Calculated properties

[GW (G₀W₀@PBE)] WMoS2Se2 (space group P-6m2), -1% uniaxial strain along [1-100] (remark: doubtful): calculated band gap = 1.24 eV; vs observed: WMoS2Se2 (alloy, P63/mmc): optical gap = 1.74 eV (nanostructure, UV-Vis absorbance)
[DFT-PBEsol] CoAg (space group Cmmm), on the lattice of CoCu: net moment = 0.72 μB/atom
[DFT-PBEsol] Ti2CN (space group P4/mmm), +0.8% uniaxial strain along [100] (remark: without LO-TO splitting): top optical phonon = 616 cm-1
[DFT-PBE] InN: bulk modulus = 112 GPa; vs observed: bulk modulus = 125 GPa (wurtzite, X-ray diffraction)
[DFT-PBE] MnSe (space group Pmc2_1): net moment = 0.00 μB/atom
[SevenNet-0 (machine-learned potential)] WGeSi (space group Cm), +1% uniaxial strain along [010]: volume = 14.6 Å³/atom
[PBEsol+D3(BJ)+SOC] InGaAlSb3 (space group P3m1), +3.6% uniaxial strain along [11-20], other dimensions held: calculated band gap = 0.00 eV
[DFT-PBE] Ni (space group Fm-3m): volume = 10.9 Å³/atom; vs observed: volume = 10.94 Å³/atom (diffraction)
[DFT (r2SCAN)] rock-salt HfN (space group Fm-3m): density = 13.93 g/cm³, mean distance to the nearest neighbour = 2.256 Å, lattice constant a = 4.511 Å, mean distance from the Hf site to its 6 nearest neighbours = 2.256 Å; vs observed: density = 14 g/cm³, a = 4.518 Å (fcc)
[PET-OMat-S+D3(BJ) (machine-learned potential)] anatase TiO2 (space group I41/amd): volume = 11.5 Å³/atom; vs observed: volume = 11.35 Å³/atom (298 K, diffraction)
[SCAN] PtNiGeSi (space group P2_1) (remark: doubtful: it includes the strain energy of another functional's geometry): energy of formation = -0.34 eV/atom
[r2SCAN+rVV10] ZnGeP2 (space group I-42d), on the lattice of CdGeP2: hole mass (harmonic mean over directions) = 0.159 m_e; vs observed: unstrained ZnGeP2 (chalcopyrite, I-42d): hole mass = 0.5 m_e
[DFT-PBE] ScAlN2 (space group P3m1), at 9 GPa: calculated smallest direct gap = 3.299 eV
[DFT-PBEsol] vacancy-ordered double perovskite Cs2PtI6, +1.2% biaxial strain in the (001) plane: energy relative to the unstrained cell = 0.500 meV/atom, mean in-plane stress, positive in tension = 0.166 GPa
[DFT-PBE] LaMnSi2 (space group Cmcm), +3.6% biaxial strain in the (100) plane, other dimensions held: mean distance to the nearest neighbour = 2.624 Å, shortest distance from Mn to its first shell of neighbours = 2.424 Å, longest distance from Mn to its first shell of neighbours = 2.435 Å
[DFT-PBEsol] CuGaSSe (space group Pmm2): volume = 19.8 Å³/atom
[MACE-MPA-0 (machine-learned potential)] Zr2CN (space group R-3m): energy of formation = -1.35 eV/atom
[PET-MAD-S 1.6+D3(BJ) (machine-learned potential)] SnO2 (space group C222_1): volume = 21.2 Å³/atom; vs observed: SnO2 (P42/mnm): volume = 11.92 Å³/atom (diffraction)
[DFT-PBEsol] In2GaAlN4 (space group Cm), +1.6% biaxial strain in the (001) plane: hole mass (harmonic mean over directions) = 0.253 m_e, energy relative to the unstrained cell = 5.356 meV/atom, mean in-plane stress, positive in tension = 4.161 GPa
[PBE+D3(BJ)] SnPtS2Se2 (space group C2/m): lattice constant a = 12.21 Å, lattice constant b = 3.732 Å, lattice constant c = 6.415 Å, density = 7.009 g/cm³, mean distance to the nearest neighbour = 2.472 Å, β of the conventional cell = 119.7 °
[PET-OMat-S (machine-learned potential)] BaPbNiO3 (space group Imm2), at 2.5 GPa: volume = 16.1 Å³/atom
[DFT (LDA)] spinel CdY2Se4 (space group Fd-3m): hole mass (harmonic mean over directions) = 0.303 m_e
[DFT-PBE] Sc4AlN5 (space group C2/m), +3% biaxial strain in the (010) plane: longest distance from Al to its first shell of neighbours = 2.263 Å, strain normal to the (010) plane = -1.208 %
[revPBE] HfZr3S8 (space group P-4m2): lowest optical phonon at the zone centre (negative if imaginary) = -70.84 cm⁻¹